When a sheet of Bi2SSeTe (space group R3m) (2 layers thick) is calculated with PBE+D3(BJ) (remark: doubtful), the electron affinity (EA) is 5.28 eV.

We ran BLYP+U on a (110) film of zinc sulphide (thickness ≈ 10 Å, Te substituted for the outermost S) and found that its VBM depth below vacuum is 4.45 eV.

When CuSnAs2 (space group I-42d) is calculated with MACE-MPA-0 (machine-learned potential) (remark: without LO-TO splitting), the ω_max(Γ) is 228 cm^-1.

We ran PBEsol on Cl substituting for O in KBe2BO3F2 (space group R32) (1 in 12) and found that its net spin magnetic moment per cell is 1 μB and its maximum atom-resolved spin moment is 0.276 μB.

As measured, Ga0.25Al0.75N (alloy, P63mc) has a band gap of 5.2 eV (film, doped, 295 K, photoluminescence). We ran HSE06 on ordered Ga0.25Al0.75N (space group P-43m) and found that its computed widest DOS gap near the Fermi level EF is 4.641 eV and its computed energy gap between occupied and unoccupied states is 4.641 eV.

We ran PBEsol on a (10-10) film of Al6C3S2Se (~10 Å slab cut parallel to {11-20} of the hexagonal parent structure, with Sc occupying the outermost Al sites) and found that its VBM depth below vacuum is 3.43 eV.

When the (11-20) face of AlAsGaN (space group P3m1) (slab thickness = 7.0 Å) is calculated with PBEsol, the VBM depth below vacuum is 4.90 eV.

When GaN5Sc3Y (space group Cm) is calculated with HSEsol (remark: doubtful: it includes the strain energy of another functional's geometry), the energy of mixing ΔE_mix (reference states: Y2Sc3N5 and Ga2Sc3N5, both in space group C2/m) is 24.58 meV/atom.

When the V_Ga⁰ defect (site 1 of 3) in ordered In0.5Ga1.5O3 (space group R3) (simulation box of 40 atoms) is calculated with PBE, the net spin magnetic moment per cell is 3 μB and the maximum atom-resolved spin moment is 0.436 μB.

When the (001) surface of BiSeCl (space group Pnma) (11.7 Å film) is calculated with HSE06@PBE, the computed VBM–CBM gap is 2.35 eV.

When the Zn_Hg defect (next to 1 Se and 3 Te) in ordered HgSe0.5Te0.5 (space group R3m) (1 of 14 replaced) is calculated with r2SCAN, the substitution energy is -0.92 eV.

When AlInN4Sc2 (space group Pmm2) is calculated with GW (G0W0@PBE), the computed VBM–CBM gap is 2.44 eV.

We ran vdW-DF on the V_P⁰ defect in BeLiP (space group P4/nmm) (vs. pure elements, 48 atoms/cell) (remark: doubtful: it includes the strain energy of another functional's geometry) and found that its ΔEf is 3.79 eV.

We ran r2SCAN on the (111) face of cubic silver(I) oxide (space group Pn-3m) (slab thickness = 5.4 Å) (remark: doubtful: it includes the strain energy of another functional's geometry) and found that its surface formation energy is 0.65 J/m².

When Ag2Cr3SSe5Te (space group P31m) is calculated with r2SCAN (remark: doubtful: it includes the strain energy of another functional's geometry), the energy of mixing ΔE_mix (reference states: Ag2Cr3S6Te and Ag2Cr3Se6Te, both in space group P-62m) is 19.63 meV/atom.

When the Sn_As defect in famatinite-type AsCu3Se4 (1 of 4 replaced) is calculated with PET-MAD-S 1.6 (machine-learned potential), the substitution energy is -1.14 eV.

When the (110) face of FH3Na4 (space group P4/mmm) (slab thickness = 9.5 Å) is calculated with HSE06@PBE, the VBM depth below vacuum is 5.04 eV.

We ran PBEsol on the Ga_Ge defect in Co3GeNiSi3 (space group R3) (1 of 4 replaced) and found that its substitution energy is -0.52 eV.

When a neutral Cd vacancy (next to 2 S and 4 Se) in Cd2SSe (space group P4/mmm) (32-atom cell, from the pure elements) is calculated with PBE (remark: doubtful: it includes the strain energy of another functional's geometry), the ΔEf is 2.02 eV.

When BaMnO3 (P63/mmc) is measured, the ordered moment is 1.31 μB (for Mn, 1.7 K, neutron powder diffraction). When 2H-barium manganite (space group P6_3/mmc) is calculated with PBE, the maximum atom-resolved spin moment is 2.693 μB.

When PdPt4 (space group C2/m) is calculated with EAM (force field), the volume per atom is 14.9 A^3/atom.

We ran MACE-MPA-0 (machine-learned potential) on the (110) surface of TiWCr2C2 (space group P4mm) (6.4 Å film) and found that its surface formation energy is 2.30 J/m².

When SSeW (space group R3m) is calculated with PBE+D3(BJ), the directionally averaged hole effective mass (harmonic mean) is 0.702 m₀.

When a sheet of BiSbS2I2 (space group Pmn21) (2 layers) is calculated with HSE06, the computed VBM–CBM gap is 2.27 eV.